## rhombohedral Zr₃TaC₂N₂(112̄0) surface (R3̄m, no. 166), 4.8 Å thick film
HSE06 hybrid DFT results
calculated VBM–CBM gap: 0.0 eV

## tetragonal BaNiAuP(100) surface (P4/nmm, no. 129), 3.9 Å thick film
MVS results
calculated VBM–CBM gap: 0.2 eV

## hexagonal LaScNiP₂(101̄0) surface (P6₃mc, no. 186), 13.8 Å thick film
r2SCAN meta-GGA results
calculated VBM–CBM gap: 0.0 eV

## tetragonal Ru₂GeSn(110) surface (P4/mmm, no. 123), 8.7 Å thick film
rVV10 results
calculated VBM–CBM gap: 0.0 eV

## monoclinic Nb₈NiPt₃ (C2/m, no. 12)
DFT (PBEsol) results
calculated VBM–CBM gap: 0.0 eV

## V6TeSe (Pm-3)
HSE06 hybrid DFT results
calculated VBM–CBM gap: 0.0 eV

## monoclinic Ti₂TaW₂Mo₄(001) surface (C2/m, no. 12), 13.4 Å thick film
EV93 results
calculated VBM–CBM gap: 0.0 eV

## CaY4Pt5, (101) film, about 10 Å thick ({510} on the underlying cubic axes), with Au for the outermost Pt
r2SCAN meta-GGA results
calculated VBM–CBM gap: 0.0 eV

## orthorhombic Hf₂MoZn₂(100) surface (Cmmm, no. 65), 3.6 Å thick film
HSE06 hybrid DFT results
calculated VBM–CBM gap: 0.0 eV

## orthorhombic Pb₃Sn₂SeTe₄ (Imm2, no. 44)
DFT-LDA results
calculated VBM–CBM gap: 0.2 eV

## hexagonal NaBeSb(112̄0) surface (P6₃/mmc, no. 194), 8.3 Å thick film
HSE06 hybrid DFT results
calculated VBM–CBM gap: 1.9 eV

## trigonal Sc₃AgAu₂Al₃ (P31c, no. 159)
r2SCAN meta-GGA results
calculated VBM–CBM gap: 0.0 eV

## monoclinic Pt₃Se₄Te₂ (Cm, no. 8), nanosheet, thickness of 2 layers
HISS+SOC results
calculated VBM–CBM gap: 0.6 eV

## trigonal Li₃AcP₂ (P3̄m1, no. 164)
DFT (PBEsol) results
calculated VBM–CBM gap: 0.6 eV

## trigonal Zr₁₀ZnCdPb₆ (P3̄1m, no. 162)
DFT (PBEsol) results
calculated VBM–CBM gap: 0.0 eV

## Lu2PbCl2 (R-3m)
r2SCAN+D3(BJ) results
calculated VBM–CBM gap: 0.0 eV

## monoclinic Cd₅S₂Se₂Te(010) surface (Cm, no. 8), 6.4 Å thick film
HSE06 hybrid DFT results
calculated VBM–CBM gap: 2.4 eV

## orthorhombic ScPdP (Pnma, no. 62)
HSE06 hybrid DFT results
calculated VBM–CBM gap: 0.0 eV

## tetragonal Sc₄Ru₃Co(100) surface (I4/mmm, no. 139), 4.4 Å thick film
HSE03 results
calculated VBM–CBM gap: 0.0 eV

## orthorhombic Mn₄Pt₂CuAg (C222, no. 21)
DFT (PBEsol) results
remark: not the ground state
calculated VBM–CBM gap: 0.0 eV

## tetragonal NbPd₇(100) surface (I4/mmm, no. 139), 3.9 Å thick film
vdW-DF3-opt1 results
calculated VBM–CBM gap: 0.0 eV

## rhombohedral CoPdGe₂Si₂(112̄0) surface (R3m, no. 160), 5.9 Å thick film
HSE06 hybrid DFT results
calculated VBM–CBM gap: 0.0 eV

## W5MoAlNi (Pmm2)
revTPSS results
calculated VBM–CBM gap: 0.0 eV

## SrTiO3 (R-3), (10-11) surface, 13.3 Å film
r2SCAN meta-GGA results
calculated VBM–CBM gap: 4.1 eV
measured: bulk SrTiO3 (Pm-3m): band gap 3.2 eV (powder, photoelectrochemical photocurrent spectrum)